Computed values

According to GGA-PBEsol, Hg4As3P5 (space group P1) has a calculated band gap of 0.84 eV. At the DD-r2SCANH level, C5H7N11O6 (space group P-1, triclinic) (at 3 GPa) shows a calculated Eg^dir of 4.169 eV. According to r²SCAN, Li3N (space group Pm-3m) has a volume per atom of 14.4 Å³/atom. In experiments on Li3N (P6/mmm), the volume is 11.36 Å³/atom (diffraction). At the r2SCAN+D3(BJ) level, C2I4O2Pt2 (space group C2/c, monoclinic) (at 4 GPa) shows a unit cell dimension a of 9.938 angstrom, a b lattice parameter of 8.321 angstrom, a cell length c of 12.09 angstrom, a theoretical density of 6.753 g/cm³, a mean nearest-neighbour distance of 1.872 angstrom and a distance from iodine to the closest atom in its first coordination shell of 2.614 angstrom. At the GGA-PBEsol level, Al6Eu2CaGe6 (space group P-31m, trigonal) (-4.5% (0001) biaxial strain, out-of-plane dimension fixed) shows a density of states within about 0.4 eV of the Fermi energy of 0.939 states/eV per atom, a spin polarisation in the vicinity of the Fermi level of 86.79 %, a maximum local spin moment of 6.502 Bohr magnetons, a strain energy of 53.11 meV/atom and an avg. in-plane stress (+ = tension) of -9.746 GPa. According to HSE, Hg2Mg3SeTe4 (space group R3m, rhombohedral) (under biaxial strain of -1% in the (0001) plane) has a volume per atom of 32.5 Å³/atom. At the r2SCAN+D3(BJ) level, MoWSSe3 (space group C2/m, monoclinic) (remark: doubtful) shows an electron effective mass of 0.56 m_0. At the GGA-PBEsol level, Sn2InPd8 (space group C2/m, monoclinic) (remark: without LO-TO splitting) shows a highest-frequency Γ mode without LO–TO splitting of 213 cm-1. According to EAM (force field), Pt5Co3 (space group P4/mmm, tetragonal) has a lowest q = 0 optical phonon frequency ν_opt (minus sign if imaginary) of 49.13 cm-1. At the HSE06+D3(BJ) level, Hf2V2S5Se3 (space group Pm, monoclinic) shows a net spin moment of 0.20 μB/atom. At the HSE level, Ni3VSe4 (space group P-42m, tetragonal) (under biaxial strain of +2% in the (001) plane) shows a density of states within about 0.2 eV of the Fermi energy of 0.743 states/eV per atom, a strain energy of 2.839 meV/atom and an avg. in-plane stress (+ = tension) of 0.954 GPa. At the r²SCAN level, L12 Cu3Pd (under uniaxial strain of -1% in the [111] direction) shows a calculated band gap of 0.00 eV. Experimentally, unstrained Cu3Pd (Fm-3m) has a band gap of 0 eV (a metal, no gap). At the HSE level, Sn2PbTe3 (space group P-3m1, trigonal) shows a formation energy from the elements of -0.34 eV atom⁻¹. At the GGA-PBEsol level, RuLa2LiO6 (space group P2_1/c, monoclinic) (under uniaxial strain of -2% in the [100] direction) shows a net spin moment of 0.30 μB/atom. At the AM05 level, GaMn2Nb (space group Fm-3m, cubic) (in the MoMn2Ga lattice) shows a density of states within about 0.2 eV of the Fermi energy of 0.737 states/eV per atom, an avg. Fermi velocity vF of 2.346 10⁵ m/s, a spin polarisation in the vicinity of the Fermi level of -88.43 % and a maximum local spin moment of 1.106 Bohr magnetons. At the HSE level, In4Al8Fe9 (space group P1, triclinic) (under biaxial strain of +2.25% in the (100) plane) shows a density of states within about 0.4 eV of the Fermi energy of 0.228 states/eV per atom, a spin polarisation in the vicinity of the Fermi level of -15.32 % and a maximum local spin moment of 2.825 Bohr magnetons. At the PBEsol+DMFT level, Sn2NiAuCu (space group P3m1, trigonal) shows a calculated band gap of 0.00 eV. According to GGA-PBEsol, Mn3CrNb4 (space group P4/mmm, tetragonal) has a net spin moment of 0.03 μB/atom. According to HSE, Pd2LiSb (space group Fm-3m, cubic) has a calculated band gap of 0.00 eV. According to HSE, RhLaBa2O6 (space group C2/m, monoclinic) has a net spin moment of 0.20 μB/atom. At the r²SCAN level, a 2D form of AlScCl6 (strained +0.75% along both in-plane axes) shows an E_vac − E_VBM of 8.45 eV. According to HSE, GaTi5 (space group Cmmm, orthorhombic) has a density of states within about 0.2 eV of the Fermi energy of 0.884 states/eV per atom, a Hill shear modulus of 60.33 GPa, a VRH Young's modulus of 155.8 GPa, a Poisson's ratio from the Hill-averaged bulk and shear moduli of 0.291, a polycrystalline longitudinal sound velocity of 6.301 km/s and a transverse wave speed cT in a polycrystalline solid of 3.418 km/s. According to r²SCAN, AgMg2BaSi (space group I4mm, tetragonal) (under biaxial strain of +2% in the (001) plane) has a strain energy of 4.420 meV/atom and an avg. in-plane stress (+ = tension) of 1.450 GPa. At the r²SCAN level, ZnLa3O (space group Pm-3m, cubic) shows a formation energy from the elements of -1.37 eV atom⁻¹. At the GGA-PBEsol level, SnPd2SbBi2 (space group Cm, monoclinic) shows an average distance from the Pd site to its first coordination shell of 2.859 angstrom. According to evGW@r2SCAN, KInP2S7 (space group C2) (at 1 GPa) has a calculated Eg^dir of 4.123 eV. At the HSE level, Mg2HgZnS4 (space group Cm) (+3% biaxial strain in the (010) plane) shows a calculated Eg^dir of 2.147 eV, a median of the optical transition energies of 7.287 eV, a strain energy of 13.27 meV/atom and an avg. in-plane stress (+ = tension) of 3.168 GPa. According to mBEEF, Zn2Lu (space group P6/mmm, hexagonal) has a volume per atom of 18.8 Å³/atom. At the DFT-LDA level, MnLiTl2H6 (space group P-3m1, trigonal) (remark: without LO-TO splitting) shows a highest-frequency Γ mode without LO–TO splitting of 1651 cm-1. At the r²SCAN level, ReLi2Cl6 (space group P-31m, trigonal) (remark: not the ground state; doubtful) shows an electron effective mass of 3.09 m_0. At the PET-OMat-S (machine-learned potential) level, Hg2Cd3S4Te (space group Imm2, orthorhombic) (remark: without LO-TO splitting) shows a highest-frequency Γ mode without LO–TO splitting of 254 cm-1. According to r²SCAN, AgCo2Zr2 (space group P4/mbm, tetragonal) has a compression modulus of 146 GPa.